Formula	Space group	System	Method	Result	measured
β-PbLi	-	-	r²SCAN	average volume per atom 22.3 Å^3/atom	volume 21.84 Å³/atom (diffraction)
ordered AlP₀.₂₅Sb₀.₇₅	P-4m2	under +1.5% shear between [001] and [110]	PBEsol	⟨d_NN⟩ 2.568 Å; minimum distance from P to its nearest neighbors 2.451 Å; longest P bond length in the first coordination shell 2.460 Å	-